When orthorhombic LaBi2Se [Cmcm] is calculated with rev-vdW-DF2, the volume is 31.5 Å³/atom. When tetragonal Sr4PtBO3N [P4/nmm] is calculated with r2SCAN+rVV10, the volume is 16.2 Å³/atom. When NiO [Fm-3m] is calculated with r2SCAN+rVV10, the volume is 8.9 Å³/atom. When it is measured, the volume is 9.12 Å³/atom (diffraction). We ran r2SCAN meta-GGA on rhombohedral NaAc3CdO6 [R-3c] and found that its volume is 15.4 Å³/atom.